First-principles data

| Compound | Space group | Case | Method | Remark | Volume [Å³/atom] | lab value |
|---|---|---|---|---|---|---|
| In2AlN3 | P3m1 | - | DFT (r2SCAN) | - | 14 | - |
| ZnIn4P4Se | R3m, No. 160 | (0001)-plane biaxial strain: +1.6% | PET-OMat-S (machine-learned potential) | - | 27 | - |
| silicon monotelluride (SiTe) | P6_3mc, No. 186 | - | rev-vdW-DF2 | - | 32 | - |
| Ti3Ag3Ni2 | R-3m, No. 166 | - | DFT (r2SCAN) | - | 15 | - |
| Ga7AlN4P4 | P3m1, No. 156 | - | OFR2 | - | 16 | - |
| La2CuAu3Sn4 | P-4m2 | -1.6% biaxial strain in the (110) plane | DFT (r2SCAN) | - | 24 | - |
| TiCo6Si5 | Cmmm, No. 65 | 3 GPa | PET-OMat-S (machine-learned potential) | - | 11 | - |
| SmAgO3 | Pm-3m, No. 221 | - | PET-OMat-S (machine-learned potential) | - | 13 | - |
| BiRuO3 | Pm-3m, No. 221 | - | rev-vdW-DF2 | - | 12 | - |
| Zr4NiPtGe2Si2 | Cm, No. 8 | - | hybrid DFT (HSE06) | - | 17 | - |
| Pd2B | I4/mcm, No. 140 | - | hybrid DFT (HSE06) | - | 12 | Pd2B (Pnnm): volume 12.47 Å³/atom (diffraction) |
| PbCd2ZnSe4 | P1 | Cm order with 46% unlike pairs | hybrid DFT (HSE06) | - | 29 | - |
| Lu4AsTe3 | Cmmm, No. 65 | - | PET-OMAD-S (machine-learned potential) | - | 26 | - |
| Ti4CoNi3 | Cm, No. 8 | Cm configuration, 25% heteroatomic pairs | DFT-PBEsol | - | 13 | - |
| PbSi3 | P-4m2 | - | DFT (r2SCAN) | - | 24 | - |
| ordered BaSn0.75Ge2.25 | Cm, No. 8 | +0.8% axial strain in the [001] direction | PET-OMat-S (machine-learned potential) | - | 27 | - |
| PbMg4S3Se2 | Imm2, No. 44 | - | r²SCAN+rVV10 | - | 26 | - |
| PdAu | Pm-3m, No. 221 | - | MACE-MPA-0 (machine-learned potential) | - | 17 | - |
| BrI | Cmcm | started as Cmc21 | rev-vdW-DF2 | doubtful | 37 | - |
| IrCu3Al3 | R3m, No. 160 | - | hybrid DFT (HSE06) | - | 14 | - |
| ordered Hg0.2Zn0.8Te | R3m, No. 160 | - | DFT (r2SCAN) | - | 30 | - |
| V2WRu3Si3 | Amm2 | - | PET-OMat-S (machine-learned potential) | - | 14 | - |
| NbCo4Mo | C2/m, No. 12 | - | DFT (r2SCAN) | - | 13 | - |
| Fe3CoPdIr | P3m1, No. 156 | - | DFT (LDA) | - | 12 | - |
| MoSiC2 | P-4m2, No. 115 | 7.5 GPa | DFT (LDA) | - | 11 | - |
| CdMg7S6Se2 | P3m1 | +1% biaxial strain in the (0001) plane | DFT-PBEsol | - | 24 | - |
| YPdMn | Pmma, No. 51 | - | DFT (r2SCAN) | not the ground state; doubtful | 19 | - |
| Fr3RbCu4 | Pmmm, No. 47 | - | hybrid DFT (HSE06) | - | 44 | - |
| ScAgMo2O8 | P-3m1, No. 164 | - | hybrid DFT (HSE06) | - | 16 | - |
| LaInSe2 | Pm, No. 6 | - | PET-OMat-S (machine-learned potential) | - | 27 | - |
| TiCu2Al | P4/mmm, No. 123 | P4/mmm configuration, 67% heteroatomic pairs | DFT-PBEsol | - | 14 | TiCu2Al (Fm-3m): volume 13.66 Å³/atom (diffraction) |
| MoSeTe | Cm, No. 8 | (100)-plane biaxial strain: -1.5% | DFT (LDA) | - | 22 | - |